First-principles data

Within r²SCAN, the (111) surface of ZrNiH (Cmcm) (no spin) is found to have a surface formation energy of 1.72 J m⁻².
Within r²SCAN, Co2Ni3Ga4 (P-31m) is found to have a density ρ of 8.92 g cm⁻³, an energy above the lowest-energy combination of other phases of 60 meV per atom, a cohesive energy Ec of 4.13 eV per atom and an electronic density of states at the Fermi level N(EF) of 0.40 per eV per atom.
Within r²SCAN, LaScSi (I4/mmm) is found to have a volume per atom of 25.7 Å³ per atom.
Within the study of doping limits (r2SCAN+rVV10, against HSE06's band edges), Sc2SnSe4 (Pnma) is found to have a lowest Fermi level attainable by p-type doping, referenced to the VBM of 0.18 eV and an n-type doping limit (E_CBM − EF) of 0.59 eV.
a (0001)-oriented rhombohedral Li₂Sr₃Rh₇ surface (R3̄m, #166) (another cut) was studied in r²SCAN, where its surface formation energy equals 1.15 J m⁻².
Within r²SCAN, Rh3Zn2Ge (P4/nmm) is found to have a density ρ of 10.60 g cm⁻³, an energy above the lowest-energy combination of other phases of 14 meV per atom, a cohesive energy Ec of 4.40 eV per atom and an electronic density of states at the Fermi level N(EF) of 0.21 per eV per atom.
Within r²SCAN, perovskite SrVO₃ is found to have a largest local moment of 0.82 Bohr magnetons, a net magnetization of 0.21 T, an absolute value of the spin polarization at EF of 99 % and a ferromagnetic stabilization energy relative to the lowest competing magnetic order of 4.2 meV per magnetic atom.
The Hᵢ defect in orthorhombic Cs₂S₃ (Cmc2₁, #36) was studied in r2SCAN+rVV10, against HSE06's band edges, where its donor ionisation energy (EC − ED) equals 2.01 eV, its acceptor level of interstitial hydrogen above the valence-band maximum equals 1.02 eV and its energy separation between the deepest defect level and the nearest band edge equals 1.02 eV.
Rh₃Sn-covered rhodium (111) strained by −1% and held at 60 °C under 100 Pa was studied in PBE (remark: counted from water less hydrogen), where its energy of O(ads) equals 1.15 eV.
Within HSE06 defect energies with mass action, WS₂ (dopant: Nb, doping density: 10^20.27/cm³, growth: 1100 °C at anion share 0.8) is found to have a log10 of the free hole concentration p in cm⁻³ of 19.54 and a supersaturation expressed as a chemical potential difference of -0.374 eV.
Within r²SCAN, trigonal Ra₂CaF₆ (P3̄, #147) is found to have a calculated band gap Eg of 7.26 eV.
rhombohedral Rb₃Au₃Sb₂ (R3̄m, #166) was studied in r2SCAN+rVV10, where its net magnetization equals 0.00 μB per atom.
Within r²SCAN, tetragonal SrNd₄S₅F₄ (P4/nmm, #129) (remark: 4f levels left out) is found to have a calculated band gap Eg of 1.58 eV.
monoclinic MgAl₂S₄ (P2₁/m, #11) was studied in r²SCAN, where its volume per atom equals 21.0 Å³ per atom. Experiment gives MgAl2S4 (Pnma) a volume of 19.10 Å³/atom (diffraction).
Within r²SCAN, SrYS2 (R-3m) is found to have a volume per atom of 23.8 Å³ per atom.
Rb2SrBr4 (C2) was studied in r²SCAN, where its volume per atom equals 35.6 Å³ per atom.